Calculated properties

formula; symmetry; case; functional; remark; result; expt.
ZrHfS4; -; ultrathin sheet; HSE06@PBE; -; theoretical minimum vertical band gap 2.080 eV; -
VNbTa; No. 74; -2.25% equibiaxial strain in (001); WC; doubtful: the average over energy may be far from the value at the Fermi level itself, and can even change the other way; average DOS within approximately ±0.2 eV of the Fermi level 0.978 states/eV per atom; -
L12 Pd3Lu; -; -; PBEsol; -; "elastic constant C44 89.14 GPa; Poisson's ratio from the Hill-averaged bulk and shear moduli 0.314; speed of sound (longitudinal, polycrystalline) 4.423 km s⁻¹; polycrystalline transverse sound velocity 2.305 km s⁻¹; elastic-constant Debye temperature TD 303.0 K"; -
alpha-AgF2; Pbca; +2% biaxial strain in the (001) plane; r²SCAN+D3(BJ); -; "maximum distance from Ag to its first-shell neighbors 2.107 Å; εzz (z normal to the (001) plane) -2.584 %"; -
AlFe3Si; No. 221; -; LAK; -; net magnetic moment μ 1.30 μ_B/atom; -
VNBr; No. 65; at 6 gigapascals; revPBE; -; volume 15.0 Å3/atom; -
Ta2O5 (tantalum pentoxide); No. 59; -; PBE; -; energy difference ΔE with respect to the Pmm2 phase -43.33 meV/atom; -
Nb3TaC2N2; No. 166; -; PBE; -; "unit-cell parameter a 3.149 Å; lattice parameter c 30.81 Å; ρ_calc 9.634 g cm⁻³; mean NN distance 2.217 Å; minimum first-shell distance around N 2.208 Å; maximum distance from N to its first-shell neighbors 2.244 Å"; -
14H-silicon carbide; -; (0001) biaxial strain, ε∥ = +1.6%, ε⊥ = 0; PBEsol; -; "mean NN distance 1.901 Å; minimum first-shell distance around Si 1.899 Å; maximum distance from Si to its first-shell neighbors 1.914 Å"; -
Sn2V; No. 181; [0001] axis strained by +3.6%, remaining dimensions unchanged; PBEsol; -; "mean NN distance 2.926 Å; minimum first-shell distance around Sn 2.926 Å; maximum distance from Sn to its first-shell neighbors 3.054 Å"; -
matlockite-type BaFI; P4/nmm; +1.6% uniaxial strain along [100], other dimensions held; PBE+D3; -; electron effective mass 0.47 mₑ; -
Zn3Cd2S4Se; No. 160; -; PBE; -; formation energy -0.72 eV/atom; -
Pd5Pt; No. 47; -; EAM (force field); without LO-TO splitting; top zone-centre optical mode 212 1/cm; -
CoIrGeSi; No. 4; -0.75% strain applied along the [100] axis; PET-OMat-S (machine-learned potential); -; volume 13.3 Å3/atom; -
MgCd5S5Se; No. 156; at 0.5 gigapascals; r2SCAN; -; hole effective mass (harmonic mean over directions) 0.499 mₑ; -
RuTaC2; No. 123; -; LDA; -; "average DOS within approximately ±0.2 eV of the Fermi level 0.814 states/eV per atom; mean Fermi velocity ⟨vF⟩ 2.474 10⁵ m/s; largest local magnetic moment (spin contribution) 0.000 μ_B"; -
NaLiAs2F12; R-3m; at 3 GPa; HSE06@PBE; -; theoretical minimum vertical band gap 7.436 eV; -
Al2AsSb; No. 156; -; GW (G₀W₀@PBE); -; theoretical Eg 1.03 eV; -
SnPbSeTe; No. 160; -; PBEsol; -; volume 29.7 Å3/atom; -
HfN; P63/mmc; -2% biaxial strain in the (0001) plane; PBE; -; theoretical Eg 0.00 eV; unstrained HfN (Fm-3m): band gap 0 eV (a metal, no gap)
Mn2Cu2GeSb; Pmm2; +1% biaxial strain in the (100) plane; PET-OMat-S (machine-learned potential); -; "strain energy per atom 1.167 meV/atom; average in-plane stress (σxx + σyy)/2 (tensile > 0) 1.150 GPa"; -
Hf2LaNaO6; No. 225; -; GW (G₀W₀@PBE); doubtful: the step to a band edge, which was taken from another method's bands, may not hold here; theoretical Eg 4.31 eV; -
SiGe2N4; No. 122; -1% equibiaxial strain in (001); PET-OMat-S (machine-learned potential); -; "strain energy per atom 2.026 meV/atom; average in-plane stress (σxx + σyy)/2 (tensile > 0) -2.910 GPa"; -
cubic titanium disulfide; No. 227; -; PBEsol; -; volume 18.5 Å3/atom; TiS2 (C2/m): volume 39.12 Å³/atom (diffraction)
TiNbBa2O6; No. 123; (110) biaxial strain, ε∥ = +2%, ε⊥ = 0; LDA; -; "average DOS within approximately ±0.2 eV of the Fermi level 0.200 states/eV per atom; strain energy per atom 14.09 meV/atom; average in-plane stress (σxx + σyy)/2 (tensile > 0) 8.336 GPa"; -
NiCu7; Cmmm; at 8 GPa; PBE; -; average DOS within approximately ±0.2 eV of the Fermi level 0.366 states/eV per atom; -
B3 lithium chloride; -; -; GW (G₀W₀@PBE); -; theoretical Eg 8.93 eV; LiCl (rock-salt, Fm-3m): band gap 9.5 eV (approximate)
BiAlO3; R3m; at 5 GPa; GLLB-SC; -; theoretical Eg 4.90 eV; -
delafossite copper indium oxide; -; -; PBEsol+D3(BJ); doubtful: it includes the strain energy of another functional's geometry; formation energy -1.13 eV/atom; -
ScNbO4 (scandium niobate); No. 115; -; SevenNet-0+D3(BJ) (machine-learned potential); -; lowest zone-center optical phonon frequency (negative if imaginary) -80.75 1/cm; -
AlLa3O6; No. 6; -; SevenNet-l3i5 (machine-learned potential); -; "arithmetic mean of the Voigt and Reuss shear moduli 48.37 GPa; Hill Young's modulus EH 128.5 GPa; Poisson's ratio from the Hill-averaged bulk and shear moduli 0.329; speed of sound (longitudinal, polycrystalline) 5.610 km s⁻¹; polycrystalline transverse sound velocity 2.833 km s⁻¹; elastic-constant Debye temperature TD 384.6 K"; -
Ge4S2SeTe; Cm; +1.5% uniaxial strain along [001]; PBEsol; -; "maximum distance from Ge to its first-shell neighbors 3.072 Å; ⟨ε⊥⟩ -0.542 %"; -